DFT results

Calculations on C15 NaPt2 in Fd-3m (under 2.5 GPa) with GGA-PBEsol (remark: doubtful) yield an a of 7.433 Å. In experiments on NaPt2 (C15 Cu2Mg type, Fd-3m) at ambient pressure, a = 7.48 Å.
With GGA-PBEsol, we obtain for CaBrCl in P2/m an a of 6.525 Å, a unit-cell edge length b of 4.222 Å, a c-axis lattice parameter of 6.582 Å, a density of 2.855 g/cm^3, an average nearest-neighbor distance of 2.769 Å and a conventional unit-cell parameter β of 94.40 degrees.
With GGA-PBEsol, we obtain for Zr2Ti3N5 in I4/mmm (-1.5% biaxial strain in the (001) plane) an a of 3.045 Å, a c-axis lattice parameter of 21.97 Å, a density of 6.456 g/cm^3, an average nearest-neighbor distance of 2.114 Å, a minimum first-shell distance around Zr of 2.153 Å and a largest Zr–ligand distance in the first coordination shell of 2.234 Å.
With PBE+U, we obtain for V2PO5 in C2/c an a of 7.742 Å, a unit-cell edge length b of 7.744 Å, a c-axis lattice parameter of 7.379 Å and a conventional unit-cell parameter β of 121.4 degrees. As measured, it has a = 7.57, b = 7.57, c = 7.232 Å (single crystal, 300 K, single-crystal neutron diffraction, on the paper's own axes).
Calculations on SnSi11 in Cm with r²SCAN yield an a of 10.82 Å, a unit-cell edge length b of 3.895 Å, a c-axis lattice parameter of 13.07 Å, a density of 2.578 g/cm^3, an average nearest-neighbor distance of 2.357 Å and a conventional unit-cell parameter β of 90.13 degrees.
With rev-vdW-DF2, we obtain for PbGeSSe in Pm (biaxial ε_∥ = +2.4%, (001) plane) an a of 4.489 Å, a unit-cell edge length b of 4.137 Å, a c-axis lattice parameter of 11.22 Å, a density of 6.227 g/cm^3, an average nearest-neighbor distance of 2.643 Å and a minimum first-shell distance around Se of 2.604 Å.
With r²SCAN, we obtain for spinel tin(IV) nitride an a of 9.046 Å, a density of 7.396 g/cm^3, an average nearest-neighbor distance of 2.123 Å, a minimum first-shell distance around N of 2.099 Å and a largest N–ligand distance in the first coordination shell of 2.184 Å. In the lab, it shows a = 9.037 Å (powder, neutron diffraction) and a density of 7.42 g/cm³ (γ, spinel).
Calculations on LaBiAl2O6 in R32 (+1% biaxial strain in the (0001) plane) with GGA-PBEsol yield an a of 5.423 Å, a c-axis lattice parameter of 12.95 Å, a density of 7.518 g/cm^3, an average nearest-neighbor distance of 2.022 Å, a minimum first-shell distance around O of 1.917 Å and a largest O–ligand distance in the first coordination shell of 1.930 Å.